PET-OMat-S+D3(BJ) (machine-learned potential) run on AsCs2H4P (space group Imm2, #44) finished: bulk modulus B0 = 13 GPa
evGW@r2SCAN run on Al2GaSb3 (space group I-4m2, #119), pressurized to 1 GPa (remark: doubtful: the pseudopotential, basis or grid may have caused an error) finished: calculated min. direct gap = 1.563 eV
DFT-r2SCAN run on NiO2Sb (space group C222_1, #20), +3% [100] uniaxial strain (remark: without LO-TO splitting) finished: highest optical phonon frequency at Γ = 566 cm-1
DFT-PBEsol run on epsilon-iron monosilicide (space group P2_13, #198) (remark: doubtful: the gap is so narrow that the bands may be crossed or inverted) finished: calculated min. direct gap = 0.154 eV [experiment: smallest direct gap = 0.07 eV (cubic FeSi (B20), single crystal, 7 K, spectroscopic ellipsometry)]
DFT-r2SCAN run on zincblende aluminium arsenide (space group F-43m, #216), under biaxial strain of +2% in the (111) plane (remark: without LO-TO splitting) finished: highest optical phonon frequency at Γ = 352 cm-1 [experiment: unstrained AlAs (zinc blende, F-43m): highest zone-centre phonon = 363 cm⁻¹ (Raman)]
DFT-PBEsol run on Br3PSr3 (space group Pm-3m, #221) finished: bulk modulus B0 = 34 GPa
r2SCAN+D4 run on Ag2Br2Cl4InLi (space group P1, #1) finished: electron effective mass m* = 0.44 mₑ
DFT (LDA) run on C3SSe2Y6 (space group C2/m, #12), (001) in-plane biaxial strain of +1.5%, no out-of-plane cell relaxation finished: density of states N(E) averaged over approximately EF ± 0.4 eV = 0.143 states/eV per atom